First-principles data

Task: estimate the AM05+SOC result for WRuAl in P3112 (on the lattice of WCuAl).
Answer: mean density of states in a window of roughly ±0.2 eV centred on E_F 0.695 states/eV per atom

Experiment gives NaMgSb (P4/nmm) a = 4.653, c = 7.64 Å (diffraction).
Q: What does DFT-r2SCAN give for tetragonal NaMgSb (sodium magnesium antimonide) in #129?
A: The unit-cell parameter a is 4.639 Å, the unit-cell parameter c is 7.635 Å, the ρ is 3.417 g/cm3 and the mean NN distance is 2.989 Å.

Q: What does DFT-r2SCAN give for MgScHf in P4/nmm?
A: The ΔE_f is -0.02 eV per atom.

Task: estimate the SevenNet-l3i5 (machine-learned potential) result for orthorhombic Sr2PdPtGe6 (strontium palladium platinum germanide) in #38.
Answer: Voigt–Reuss–Hill shear modulus 16.65 GPa, E_VRH 46.23 GPa, frequency of the highest optical mode at Γ in the computed cell 205.3 cm⁻¹, SrPdGe3–SrPtGe3 mixing energy (I4mm endmembers as reference) 0.203 meV atom⁻¹, VRH Poisson's ratio 0.388 and speed of sound (longitudinal, polycrystalline) 3.580 km s⁻¹